DFT results

Calculations on the (100) surface of BeZn3Se4 [I-42m] (11.0 Å thick layer) with DFT-r2SCAN yield a calculated smallest direct gap of 1.450 eV.
With HISS, we obtain for MgCN2 [Pnma] a calculated smallest direct gap of 6.468 eV.
With mBEEF, we obtain for PbSeO4 [P21/c] a calculated smallest direct gap of 4.197 eV. Measurements on it find a band gap of 4.3 eV (powder, diffuse reflectance).
Calculations on K3Cl2I [P-3m1] with N12-SX yield a calculated smallest direct gap of 4.601 eV.
Calculations on a free-standing 2D crystal of GaAlSe3 [Cmc21] (3L) with HSE06+D3 yield a calculated smallest direct gap of 2.945 eV.
Calculations on the (100) surface of KPdH [Cmcm] (5.4 Å thick layer) with DFT-PBEsol yield a calculated smallest direct gap of 0.816 eV.
With DFT-HSE06, we obtain for the (110) surface of CaGaI3 [C2/m] (12.9 Å thick layer) a calculated smallest direct gap of 3.909 eV.
With DFT-HSE06, we obtain for the (010) surface of LaSeO3F [P21/m] (11.1 Å thick layer) (remark: doubtful: the cells may differ in a second way, such as a distortion that only some of them made, so their differences needn't come from the stated change) a calculated smallest direct gap of 5.517 eV.
Calculations on Cs3Rb2I5 [C2/m] with DFT-HSE06 yield a calculated smallest direct gap of 4.812 eV.
Calculations on the (11-20) surface of Ga2Al2NP3 [P3m1] (7.3 Å thick layer) with HSE12 yield a calculated smallest direct gap of 2.791 eV.
With HISS, we obtain for the (110) surface of GeSi2 [I41/amd] (9.6 Å film, hydrogen-capped) a calculated smallest direct gap of 2.213 eV.
Calculations on the (10-10) surface of PdTl2F6 [P-3m1] (10.2 Å thick layer) with HISS yield a calculated smallest direct gap of 4.257 eV.